We ran PET-OMAD-S (machine-learned potential) on Zn2SSe [Pmn21] (-0.8% biaxial strain in the (010) plane) and found that its strain energy is 1.042 meV per atom and its average of the two in-plane principal stresses (tension taken as positive) is -1.012 GPa.
When WMoS4 [P-6m2] (at 0.5 gigapascals) is calculated with PBE+D3(BJ) (remark: without LO-TO splitting), the ω_max(Γ) is 468 1/cm.
When ScAlN2 [P3m1] is calculated with WC, the computed Eg^dir is 3.223 eV.
When Cs2SnPbCl6 [P4/mmm] is calculated with optB88-vdW, the directional harmonic mean hole mass ⟨1/mh*⟩⁻¹ is 0.147 m0.
When a two-dimensional (2D) nanosheet of BiSbTe3 is calculated with HSE06@PBE (remark: doubtful), the ionization energy is 5.29 eV.
When SrAl2Ge2 [P-3m1] is calculated with GGA-PBE, the ρλ along the c-axis is 198.0 10⁻¹⁶ Ω m².
We ran PET-MAD-S 1.6+D3(BJ) (machine-learned potential) on W4S7Se [P3m1] (biaxial ε∥ = +0.5%, (0001) plane) and found that its cell volume per atom is 18.4 Å^3/atom.
When AlTaO4 [Cmmm] (at 15 gigapascals) is calculated with SevenNet-0 (machine-learned potential), the cell volume per atom is 9.9 Å^3/atom. In the lab, AlTaO4 (C2/m) at ambient pressure shows a volume of 11.73 Å³/atom (diffraction).
When bcc Fe [Im-3m] (at 6 gigapascals) is calculated with RPBE, the cell volume per atom is 11.3 Å^3/atom. In the lab, Fe (Im-3m) at ambient pressure shows a volume of 11.84 Å³/atom (diffraction).
When Nb2MoReS8 [Pmm2] is calculated with LDA, the density of states within about 0.4 eV of the Fermi energy is 0.247 states/eV per atom.
When a two-dimensional (2D) nanosheet of MoO3 (biaxial in-plane strain ε = +2%) is calculated with PET-MAD-S 1.6 (machine-learned potential), the strain energy is 6.123 meV per atom and the mean normal membrane stress (tension positive) is 2.552 N/m.
We ran GGA-PBEsol on RbBiS2 [R-3m] (remark: doubtful) and found that its directional harmonic mean hole mass ⟨1/mh*⟩⁻¹ is 0.903 m0.
We ran GGA-PBE on KScHf2O6 [Pmm2] and found that its electron band mass is 2.42 m0.
We ran LDA on LaBi2FeO6 [R3] and found that its net magnetic moment μ is 0.50 μB per atom.
We ran PET-OMat-S (machine-learned potential) on Au4AgPdSn6 [P3m1] and found that its ΔEf is -0.22 eV atom⁻¹.
We ran vdW-DF2 on SnCuO2 [P4mm] and found that its cell volume per atom is 17.5 Å^3/atom.
We ran PET-OMat-S (machine-learned potential) on NbMo [Pm-3m] (same cell size and shape as WMo) and found that its aggregate compressional wave velocity VP is 6.137 km/s, its transverse sound velocity vt of the polycrystalline aggregate is 2.738 km/s and its ΘD (elastic) is 365.2 K. As measured, unstrained Nb0.5Mo0.5 (alloy, bcc, Im-3m) has a Debye temperature of 380 K (calorimetric).
When Mo2SSe2Te [P3m1] (+1.6% biaxial strain in the (0001) plane) is calculated with PBE+D3(BJ), the cell volume per atom is 20.6 Å^3/atom.
We ran rigid-ion Morse (force field) on karrooite (MgTi2O5) (biaxial ε∥ = -1%, (100) plane) and found that its strain energy is 1.581 meV per atom and its average of the two in-plane principal stresses (tension taken as positive) is -2.186 GPa.
When orthorhombic MnCoSi is calculated with r²SCAN, the net magnetic moment μ is 1.32 μB per atom.
We ran PET-MAD-S 1.6 (machine-learned potential) on WReS2Te2 [Pm] (remark: doubtful: it includes the strain energy of another functional's geometry) and found that its ΔEf is -0.37 eV atom⁻¹.
When PdFe2 [C2/m] (same cell size and shape as MnFe2) is calculated with GGA-PBEsol, the net magnetic moment μ is 0.00 μB per atom.
We ran HSEsol on FeBi2S4 [Pnma] (at 3 gigapascals) (remark: doubtful) and found that its computed Eg^dir is 1.548 eV.
We ran r²SCAN on CdZnO2 [I41/amd] and found that its cell volume per atom is 11.6 Å^3/atom.
When MnPt6Ni5 [P4/mmm] is calculated with vdW-DF-cx, the net magnetic moment μ is 0.78 μB per atom.
When Sc2CO [R-3m] (+1.6% biaxial strain in the (0001) plane) is calculated with GGA-PBEsol, the cell volume per atom is 12.0 Å^3/atom.
When CaHfPd10 [P6/mmm] is calculated with PET-OMat-S (machine-learned potential), the bulk modulus K is 134 GPa.
We ran MACE-MPA-0 (machine-learned potential) on CsH2AsO4 [P21] (remark: without LO-TO splitting) and found that its ω_max(Γ) is 2826 1/cm.
When HfZrCSe [R3m] is calculated with GGA-PBEsol, the ΔEf is -1.22 eV atom⁻¹.
When a sheet of Sn2WCrS8 is calculated with GGA-PBEsol (remark: doubtful: the average over energy may be far from the value at the Fermi level itself, and can even change the other way), the density of states within about 0.2 eV of the Fermi energy is 0.394 states/eV per atom.
We ran GGA-PBE on WMo3Ru4 [P-6m2] and found that its ΔEf is 0.07 eV atom⁻¹.
When beta-Si3N4 ((0001) plane strained biaxially by +1.6%, remaining dimensions unchanged) is calculated with GGA-PBEsol, the strain energy is 9.528 meV per atom and the average of the two in-plane principal stresses (tension taken as positive) is 9.059 GPa.